DFT results

According to AM05, inyoite (CaB3O3(OH)5·4H2O) (remark: it relaxed far from the starting structure) has an elastic constant C33 of 49.8 GPa, an elastic constant C44 of 23.9 GPa and an elastic constant C66 of 19.5 GPa.

As measured, Mg2Ge (Fm-3m) has a C44 of 46.5 GPa (sound velocities). According to r2SCAN+D4, antifluorite Mg2Ge (Fm-3m) has an elastic constant C33 of 126 GPa, an elastic constant C44 of 49.7 GPa and an elastic constant C66 of 49.7 GPa.

According to vdW-DF3-opt2, AlTi4N3 (P63/mmc) has an elastic constant C33 of 377 GPa, an elastic constant C44 of 165 GPa and an elastic constant C66 of 157 GPa.

As measured, MgF2 (P42/mnm) has a C33 of 201 GPa (single crystal), a C44 of 55.4 GPa (single crystal) and a C66 of 97.8 GPa (single crystal, 298 K, ultrasonic pulse). At the PBE level, sellaite (MgF2) shows an elastic constant C33 of 187 GPa, an elastic constant C44 of 50.1 GPa and an elastic constant C66 of 85.8 GPa.

Experiment gives GdB6 (Pm-3m) a C44 of 42 GPa (single crystal, 200 K, ultrasonic). According to vdW-DF-cx, GdB6 (Pm-3m) has an elastic constant C33 of 465 GPa, an elastic constant C44 of 48.8 GPa and an elastic constant C66 of 48.8 GPa.

As measured, CaWO4 (I41/a) has a C33 of 127 GPa (tetragonal, single crystal, 298 K), a C44 of 33.61 GPa (300 K, ultrasound velocities) and a C66 of 44.9 GPa (single crystal, 293 K). At the revPBE level, scheelite CaWO4 shows an elastic constant C33 of 98.0 GPa, an elastic constant C44 of 24.3 GPa and an elastic constant C66 of 28.8 GPa.

In the lab, TiO2 (P42/mnm) shows a C33 of 483.95 GPa (rutile, single crystal, 298 K), a C44 of 123.9 GPa (rutile, single crystal) and a C66 of 193 GPa (rutile, single crystal). According to vdW-DF2, rutile TiO2 has an elastic constant C33 of 443 GPa, an elastic constant C44 of 112 GPa and an elastic constant C66 of 201 GPa.

In experiments on HgSe (F-43m), the C44 is 22 GPa (at 300 K, by pulse-echo sound-velocity measurements). According to r2SCAN, zinc-blende HgSe (F-43m) has an elastic constant C33 of 59.4 GPa, an elastic constant C44 of 21.1 GPa and an elastic constant C66 of 21.1 GPa.

In experiments on AgGaSe2 (I-42d), the C33 is 70.7 GPa (inelastic neutron scattering), the C44 is 21.2 GPa (inelastic neutron scattering) and the C66 is 24.7 GPa (inelastic neutron scattering). At the r2SCAN level, chalcopyrite AgGaSe2 (I-42d) shows an elastic constant C33 of 66.8 GPa, an elastic constant C44 of 20.9 GPa and an elastic constant C66 of 27.3 GPa.

At the r2SCAN+D3 level, AgAuTe4 (silver gold telluride) (P2/c) shows an elastic constant C33 of 86.7 GPa, an elastic constant C44 of 16.7 GPa and an elastic constant C66 of 28.8 GPa.

According to PBE, Mg48Si34O85(OH)62 (Pm) has an elastic constant C33 of 182 GPa, an elastic constant C44 of 63.2 GPa and an elastic constant C66 of 15.9 GPa.

According to optB86b-vdW, PbFeO(BO3) (Pnma) has an elastic constant C33 of 148 GPa, an elastic constant C44 of 65.5 GPa and an elastic constant C66 of 31.6 GPa.

According to r2SCAN+D3, Ba4Ru3O10 (barium ruthenium oxide) (Cmce) has an elastic constant C33 of 168 GPa, an elastic constant C44 of 52.5 GPa and an elastic constant C66 of 45.8 GPa.

In experiments on Sn (Fd-3m), the C44 is 32 GPa (inelastic neutron scattering data). At the OFR2 level, α-Sn (Fd-3m) shows an elastic constant C33 of 52.7 GPa, an elastic constant C44 of 31.4 GPa and an elastic constant C66 of 31.4 GPa.

At the LAK level, BiMn2O5 (bismuth manganese oxide) (Pbam) shows an elastic constant C33 of 273 GPa, an elastic constant C44 of 80.0 GPa and an elastic constant C66 of 69.4 GPa.

At the revTPSS level, CsCl-type RuAl shows an elastic constant C33 of 343 GPa, an elastic constant C44 of 138 GPa and an elastic constant C66 of 138 GPa.

According to RPBE, bertrandite (Be4Si2O7(OH)2) has an elastic constant C33 of 217 GPa, an elastic constant C44 of 83.6 GPa and an elastic constant C66 of 59.9 GPa.

According to PBE+D3, La3S4 (lanthanum sulfide) (I-43d) has an elastic constant C33 of 132 GPa, an elastic constant C44 of 34.7 GPa and an elastic constant C66 of 34.7 GPa.

According to PBE+D3, rock-salt BaSe has an elastic constant C33 of 92.4 GPa, an elastic constant C44 of 14.8 GPa and an elastic constant C66 of 14.8 GPa.

At the vdW-DF3-opt2 level, TiP-type MoC shows an elastic constant C33 of 485 GPa, an elastic constant C44 of 174 GPa and an elastic constant C66 of 178 GPa.

Measurements on Cu3Au (Pm-3m) find a C44 of 66.3 GPa (single crystal). At the LAK level, auricupride (Cu3Au) shows an elastic constant C33 of 165 GPa, an elastic constant C44 of 64.1 GPa and an elastic constant C66 of 64.1 GPa.

Experimentally, Ti (P63/mmc) has a C33 of 180.7 GPa (hcp, single crystal, 298 K), a C44 of 46.7 GPa (hexagonal, single crystal, 293 K) and a C66 of 35.2 GPa (hexagonal, single crystal, 298 K). At the r2SCAN+D4 level, alpha-Ti (P63/mmc) shows an elastic constant C33 of 199 GPa, an elastic constant C44 of 52.3 GPa and an elastic constant C66 of 51.7 GPa.

According to revPBE+D3, intermetallic NbRh3 (Pm-3m) has an elastic constant C33 of 452 GPa, an elastic constant C44 of 214 GPa and an elastic constant C66 of 214 GPa.

Experimentally, PbS (Fm-3m) has a C44 of 24.8 GPa (300 K). According to LAK, galena (PbS) has an elastic constant C33 of 117 GPa, an elastic constant C44 of 21.1 GPa and an elastic constant C66 of 21.1 GPa.

At the B3LYP level, otavite (CdCO3) shows an elastic constant C33 of 101 GPa, an elastic constant C44 of 31.7 GPa and an elastic constant C66 of 43.9 GPa.

At the vdW-DF-cx level, delafossite CoPdO2 (R-3m) shows an elastic constant C33 of 564 GPa, an elastic constant C44 of 58.2 GPa and an elastic constant C66 of 100 GPa.

According to vdW-DF2, scheelite-type BaMoO4 has an elastic constant C33 of 82.8 GPa, an elastic constant C44 of 27.8 GPa and an elastic constant C66 of 31.7 GPa.

In the lab, Y3Al5O12 (Ia-3d) shows a C44 of 113.7 GPa (cubic, single crystal, 298 K). At the vdW-DF3-opt2 level, YAG (Y3Al5O12) (Ia-3d) shows an elastic constant C33 of 318 GPa, an elastic constant C44 of 108 GPa and an elastic constant C66 of 108 GPa.

In experiments on Pd (Fm-3m), the C44 is 71.6 GPa (single crystal, 298 K). At the optB88-vdW level, Pd (Fm-3m) shows an elastic constant C33 of 199 GPa, an elastic constant C44 of 65.5 GPa and an elastic constant C66 of 65.5 GPa.

At the PBE level, Ti4Ni2O (titanium nickel oxide) (Fd-3m) shows an elastic constant C33 of 271 GPa, an elastic constant C44 of 71.7 GPa and an elastic constant C66 of 71.7 GPa.

According to RPBE, YAP (YAlO3) has an elastic constant C33 of 336 GPa, an elastic constant C44 of 123 GPa and an elastic constant C66 of 146 GPa.

In experiments on Rh (Fm-3m), the C44 is 184 GPa (fcc, 300 K). At the PBEsol level, Rh (Fm-3m) shows an elastic constant C33 of 470 GPa, an elastic constant C44 of 211 GPa and an elastic constant C66 of 211 GPa.